DFT results

zinc-blende CdSe (space group F-43m)
functional: LDA
volume: 27.0 Å³/atom
measured: CdSe (P63mc): volume 28.05 Å³/atom (diffraction)

silica (space group Fd-3m)
functional: GGA-PBE
theoretical band gap: 5.37 eV
measured: SiO2 (P3221): optical gap 9.65 eV (low-loss EELS onset)

SiGe5N8 (space group I-4)
functional: GGA-PBEsol
volume: 11.1 Å³/atom

SnMgAs2 (space group Ima2)
functional: GGA-PBEsol
density of states within about 0.2 eV of the Fermi level: 0.432 states/eV per atom

SnGeO4 (space group Cmmm), +2% (001) biaxial strain
functional: rigid-ion Morse (force field)
remark: without LO-TO splitting
top optical phonon: 872 cm-1

H2PbCr2As2O10 (space group C2/m)
functional: LDA
remark: doubtful: it includes the strain energy of another functional's geometry
energy of formation: -1.60 eV/atom

Hf2ScLaO7 (space group Immm), ordered, space group C2, 67% unlike pairs
functional: r²SCAN
remark: doubtful: the cells may differ in a second way, such as a distortion that only some of them made, so their differences needn't come from the stated change
hole mass (harmonic mean over directions): 1.329 m_e

GeSiO4 (space group Cmmm)
functional: GGA-PBE
lattice constant a: 6.126 Å
lattice constant b: 6.202 Å
lattice constant c: 2.801 Å
density: 5.141 g/cm³
mean distance to the nearest neighbour: 1.823 Å
shortest distance from O to its first shell of neighbours: 1.809 Å

GaScSi2O7 (space group C2), at 10 gigapascals
functional: GGA-PBE
theoretical smallest direct gap: 4.547 eV

GeInSbSe4 (space group I-4m2)
functional: GGA-PBE
density of states within about 0.2 eV of the Fermi level: 0.250 states/eV per atom

PtSnS4, 2D sheet
functional: HSE06@PBE
ionization energy: 6.68 eV

aluminum tantalate (space group I4_1md), +3% biaxial strain parallel to (001), zero out-of-plane strain
functional: HSE06@PBE
theoretical band gap: 4.65 eV

Bi3SbS6, 2D sheet
functional: PBE+D3(BJ)
remark: doubtful
ionization energy: 6.12 eV

Zr3SiO8 (space group P-43m), +2.4% uniaxial strain parallel to [110]
functional: GGA-PBEsol
remark: doubtful
hole mass (harmonic mean over directions): 2.692 m_e

Pt4Pd (space group R-3m), +1.6% biaxial strain in the (0001) plane, other dimensions held
functional: GGA-PBE
theoretical band gap: 0.00 eV

rutile vanadium dioxide (space group P4_2/mnm), -3.6% uniaxial strain parallel to [001]
functional: LDA
theoretical band gap: 0.00 eV
measured: unstrained VO2 (monoclinic M1, P21/c): optical gap 0.6 eV

GeSi3O8 (space group C2/m), +2% [001] uniaxial strain, lateral dimensions fixed
functional: r²SCAN
hole mass (harmonic mean over directions): 1.291 m_e

MoHfN2 (space group P-6)
functional: PET-OMat-S (machine-learned potential)
elastic constant C44: 146.5 GPa
Poisson's ratio (Hill average): 0.289
longitudinal speed of sound in a polycrystal: 6.476 km/s
transverse speed of sound in a polycrystal: 3.527 km/s
elastic Debye temperature: 517.0 K

Tl3F2Br (space group P-6m2)
functional: GGA-PBE
hole mass (harmonic mean over directions): 0.407 m_e

AlInCu2O4 (space group C2/m), +1% uniaxial strain parallel to [100]
functional: GGA-PBE
energy relative to the unstrained cell: 1.044 meV/atom
uniaxial stress, positive in tension: 2.771 GPa

GaZn2Mn3 (space group P4/mmm)
functional: PET-OMat-S (machine-learned potential)
remark: without LO-TO splitting
top optical phonon: 243 cm-1

Al2KRbCl8 (space group Cmmm)
functional: rVV10
mean electron mass: 0.46 m_e

AlZr (space group P4/mmm)
functional: r²SCAN
volume: 19.2 Å³/atom

ZrHfS4 (space group P-3m1)
functional: SevenNet-l3i5+D3(BJ) (machine-learned potential)
lowest optical phonon at the zone centre (negative if imaginary): 32.04 cm⁻¹

Hf2SSe2Te (space group P3m1), at 0.5 GPa
functional: PBE+D3(BJ)
density of states within about 0.2 eV of the Fermi level: 0.200 states/eV per atom

lead metasilicate (space group Pm-3m)
functional: HSE
theoretical smallest direct gap: 4.290 eV

NaCr4AgO8 (space group Pmmn)
functional: PBE+U
energy of formation: -1.94 eV/atom

CdAu2Y (space group Fm-3m), in the unit cell of YAu2In
functional: MACE-MPA-0 (machine-learned potential)
lowest optical phonon at the zone centre (negative if imaginary): 57.54 cm⁻¹

W2Mo2S7Se (space group P3m1), -1.5% biaxial strain in the (0001) plane, other dimensions held
functional: PBE+D3(BJ)
mean distance to the nearest neighbour: 2.404 Å
shortest distance from S to its first shell of neighbours: 2.384 Å
longest distance from S to its first shell of neighbours: 2.400 Å

Co2Ta (space group Fd-3m), +1% biaxial strain parallel to (111), zero out-of-plane strain
functional: GGA-PBEsol
net moment: 0.23 μB/atom

Ga2Se2Te (space group R-3m)
functional: LDA
elastic constant C33: 43.24 GPa
elastic constant C44: 13.05 GPa

rocksalt titanium nitride, +2% uniaxial strain parallel to [001]
functional: SevenNet-l3i5 (machine-learned potential)
volume: 9.7 Å³/atom
measured: unstrained TiN (Fm-3m): volume 9.49 Å³/atom (diffraction)